Calculations on Cu2ZnSnSe4 in I-42m (at 8 GPa) with PBE0 yield a calculated bandgap of 1.52 eV. Experimentally, Cu2ZnSnSe4 (tetragonal (kesterite or stannite), I-4) at ambient pressure has a band gap of 0.95 eV (300 K, spectroscopic ellipsometry).
Calculations on MnO₆PtSr₂ in No. 123 with LAK (remark: doubtful) yield a largest on-site spin moment of 3.109 μ_B.